Simulation summary

LDA predicts that orthorhombic Ni2Hf3Si3 (#63) ((001) biaxial strain, ε = +0.5%) has a longest distance from Si to its first shell of neighbours of 2.797 Å.
PBEsol gives rhombohedral FeRuBi2O6 (#146) (-3% biaxial strain in (11-20), no Poisson relaxation) a density of states within about 0.2 eV of the Fermi level of 0.622 states/eV per atom and a mean in-plane stress, positive in tension of -2.185 GPa.
SevenNet-l3i5 (machine-learned potential) gives CaAl2HfO6 (Imm2) (remark: without LO-TO splitting) a highest zone-center phonon of 736 cm-1.
PET-MAD-S 1.6 (machine-learned potential) predicts that cubic Hg3Na (#221) has a bulk modulus of 25 GPa.
PBEsol predicts that tetragonal SnO2 (#136) (cell parameters taken from RuO2) has a calculated smallest direct gap of 2.490 eV. Experimentally, unstrained SnO2 (tetragonal, P42/mnm) has a band gap of 3.6 eV.
PBEsol predicts that Pd4Se3S5 (R3) (+1.6% biaxial strain in the (0001) plane) has a density of states within about 0.4 eV of the Fermi level of 0.579 states/eV per atom, an energy relative to the unstrained cell of 3.305 meV/atom and a mean in-plane stress, positive in tension of 2.026 GPa.
PET-OMAD-S (machine-learned potential) gives rhombohedral Ge2SnN4 (#160) a volume of 11 Å³/atom.
r2SCAN gives a sheet of WMoTe4 (-0.8% biaxial strain in its plane) an electron effective mass of 0.42 m_e.
PBE predicts that cubic WO3 (cell parameters taken from ReO3) has a shear modulus (Hill average) of 133.9 GPa, a Young's modulus (Hill average) of 346.1 GPa, an elastic constant C12 of 59.48 GPa, an elastic constant C44 of 65.98 GPa and a transverse speed of sound in a polycrystal of 4.326 km/s.
PBE gives tetragonal MoOS (#129) (remark: doubtful: it includes the strain energy of another functional's geometry) a formation energy of -0.8 eV/atom.
PET-OMat-S (machine-learned potential) gives cubic Ga6CrLaSm (#216) a shear modulus (Hill average) of 27.11 GPa, a Young's modulus (Hill average) of 71.95 GPa, an elastic constant C11 of 148.8 GPa, an elastic constant C12 of 29.75 GPa and an elastic constant C44 of 15.01 GPa.
vdW-DF-C09 predicts that In2TeSe (R3m) has a volume of 32 Å³/atom.
LDA predicts that trigonal AlGa2N3 (#156) (P3m1 atomic arrangement with 17% mixed pairs) has a volume of 11 Å³/atom.
PBE predicts that VPt3 (Pm-3m) (-1.5% biaxial strain in the (111) plane) has a lattice constant a of 3.892 Å, a density of 17.92 g/cm³, a mean distance to the nearest neighbour of 2.728 Å, a shortest distance from Pt to its first shell of neighbours of 2.728 Å, a longest distance from Pt to its first shell of neighbours of 2.776 Å and a strain normal to the (111) plane of 1.103 %. In the lab, unstrained VPt3 (Pm-3m) shows a = 3.879 Å (diffraction).
GLLB-SC gives Ge2STe (Cm) (remark: doubtful) a hole mass (harmonic mean over directions) of 0.089 m_e.
LDA gives trigonal W3LiS6 (#164) (remark: doubtful: it includes the strain energy of another functional's geometry) a formation energy of -0.9 eV/atom.
HSEsol gives hexagonal Al2NP (#187) (remark: doubtful: the step to a band edge, which was taken from another method's bands, may not hold here) a calculated band gap of 0.0 eV.
PBEsol predicts that orthorhombic FeLiSbO4 (#62) (remark: not the ground state) has a density of states within about 0.4 eV of the Fermi level of 0.360 states/eV per atom, a spin polarisation near the Fermi level of -74.04 % and a largest spin moment on one atom of 3.715 μB.
PBEsol gives trigonal Al2GaCu2 (#156) a lattice constant a of 4.102 Å, a lattice constant c of 4.966 Å, a density of 5.755 g/cm³, a mean distance to the nearest neighbour of 2.450 Å, a shortest distance from Al to its first shell of neighbours of 2.446 Å and a longest distance from Al to its first shell of neighbours of 2.943 Å.
AM05 gives trigonal SnTlCsF6 (#156) (remark: doubtful) a hole mass (harmonic mean over directions) of 3.024 m_e.
MACE-MPA-0 (machine-learned potential) gives cubic Ga4CdZnO8 (#216) a volume of 11 Å³/atom.
LDA gives zinc blende InAs ((001) biaxial strain, ε = -2.4%) (remark: without LO-TO splitting) a highest zone-center phonon of 223 cm-1. As measured, unstrained InAs (zincblende, F-43m) has a highest zone-centre phonon of 217.4 cm⁻¹ (300 K, polarized micro-Raman).
PBE predicts that monoclinic GaIn3P2As2 (#8) (+1.6% biaxial strain in (010), no Poisson relaxation) has a mean distance to the nearest neighbour of 2.552 Å, a shortest distance from As to its first shell of neighbours of 2.556 Å and a longest distance from As to its first shell of neighbours of 2.699 Å.
optB88-vdW gives SbB3N4 (Imm2) a density of states within about 0.2 eV of the Fermi level of 0.198 states/eV per atom.
PET-OMat-S (machine-learned potential) predicts that trigonal BiSnCuAg (#156) has a lowest optical phonon at the zone centre (negative if imaginary) of 66.85 cm⁻¹.
GFN1-xTB (tight binding) gives rhombohedral AlGa4InP6 (#146) ((0001) biaxial strain, ε = -1%) a volume of 22 Å³/atom.
PBE predicts that TiSiO4 (F-43m) has a Poisson's ratio (Hill average) of 0.392, a longitudinal speed of sound in a polycrystal of 8.885 km/s, a transverse speed of sound in a polycrystal of 3.751 km/s and an elastic Debye temperature of 458.9 K.
PET-OMAD-S (machine-learned potential) gives orthorhombic VTi2HfSi4 (#47) a volume of 15 Å³/atom.
PBEsol predicts that monoclinic TiZr2Pb3O9 (#6) (+1.6% biaxial strain in (010), no Poisson relaxation) has a calculated band gap of 2.5 eV.
PBEsol predicts that HfAu (Pm-3m) has a volume of 19 Å³/atom.
LDA+U gives tetragonal TiCaBaO4 (#107) a hole mass (harmonic mean over directions) of 1.361 m_e.
SevenNet-l3i5+D3(BJ) (machine-learned potential) predicts that monoclinic ZrAl6SrO12 (#5) (-3% biaxial strain in (100), no Poisson relaxation) has an energy relative to the unstrained cell of 17.02 meV/atom and a mean in-plane stress, positive in tension of -7.941 GPa.